* FeLiP [P4/nmm], (100) surface, 3.7 Å thin film: PBEsol (remark: doubtful) surface energy 1.79 J/m2
* PbMgO3 [R3c], Ag on the Mg site, x_Ag = 12.5%: PBEsol theoretical widest gap near the Fermi level 0.926 eV, theoretical gap between filled and empty levels 0.000 eV
* TiZr4HfN6 [Cm]: AM05 density of states within about 0.4 eV of the Fermi level 0.296 states/eV per atom
* gallium telluride [R3m], atomically thin sheet, number of layers: 2: rev-vdW-DF2 (remark: doubtful) electron affinity 4.25 eV
* scandium aluminate [R32]: MACE-MPA-0 (machine-learned potential) volume 10.3 Å³/atom [measured: ScAlO3 (Pnma): volume = 9.30 Å³/atom (293 K, diffraction)]
* C54 TiSi2 [Fddd], V substituting for Ti, 12.5% V: r²SCAN lattice constant a 4.754 Å, lattice constant b 8.191 Å, lattice constant c 8.495 Å, mean distance from the doped site to its 10 nearest neighbours 2.627 Å, change in volume per atom -1.495 %
* AlGa2In3P6 [P3m1], neutral Ga vacancy (site 1 of 2), supercell of 36 atoms: PBE+D4 (remark: doubtful: the moment doesn't fit the electron count, so bands are partly filled on this k-mesh) net spin moment of the cell 1.238 μB, largest spin moment on one atom 0.443 μB
* rubidium hexafluorostannate [P-3m1], K on the Rb site, on 1 of 6 sublattice sites: HSE06@PBE theoretical widest gap near the Fermi level 7.846 eV, theoretical gap between filled and empty levels 7.846 eV
* ordered Sn0.2Si0.3Ge0.5 [C2]: WC hole mass (harmonic mean over directions) 0.083 m_e
* WTi [Cmmm], (010) surface, 4.5 Å thin film: PBE (remark: doubtful: it includes the strain energy of another functional's geometry) surface energy 2.68 J/m2
* nickel(II) sulfide [R-3m]: PBE density of states within about 0.4 eV of the Fermi level 0.680 states/eV per atom, largest spin moment on one atom 0.410 μB [measured: NiS (nickel arsenide structure, P63/mmc): ordered moment = 1.7 μB (for Ni, low-temperature antiferromagnetic phase)]
* InAlO3 [P6_3/mmc]: PBE theoretical band gap 2.39 eV
* fergusonite yttrium niobate: SevenNet-l3i5 (machine-learned potential) volume 12.8 Å³/atom [measured: volume = 12.22 Å³/atom (diffraction)]
* NaSbSeTe [Pmn2_1], atomically thin sheet, number of layers: 1: LDA formation energy -0.48 eV/atom
* ordered Hf0.5Ti0.5Si2 [F222], neutral Ti vacancy, supercell of 36 atoms: PBEsol density of states within about 0.4 eV of the Fermi level 0.380 states/eV per atom
* ordered Sn0.2Si0.8C [P3m1]: GFN1-xTB (tight binding) theoretical widest gap near the Fermi level 1.850 eV, theoretical gap between filled and empty levels 1.850 eV
* c-hafnium(IV) nitride, neutral native N interstitial, supercell of 28 atoms: r²SCAN largest shift of a host atom 0.528 Å
* MoSTe [P-3m1]: optB88-vdW (remark: doubtful: the gap is so narrow that the bands may be crossed or inverted) theoretical band gap 0.02 eV
* calcium molybdate [I4_1/a]: LDA volume 12.2 Å³/atom [measured: volume = 12.99 Å³/atom (298 K, diffraction)]
* ordered NbAs0.75P0.25 [Cm], (010) surface, 6.8 Å thin film: WC density of states within about 0.2 eV of the Fermi level 0.498 states/eV per atom
* AlGaInAs3 [Cm], (010) surface, 6.2 Å thin film: HSE06@PBE electron affinity 4.55 eV
* epsilon-indium monoselenide, atomically thin sheet, number of layers: 2: PBE+D3(BJ) ionization potential 5.64 eV
* AgLi2Sb [Cmcm], Te on the Sb site, on 1 of 8 sublattice sites: PBE theoretical widest gap near the Fermi level 0.213 eV, theoretical gap between filled and empty levels 0.000 eV
* titanium monosulfide [P-6m2], (11-20) surface, 9.8 Å thin film: LDA surface energy 2.25 J/m2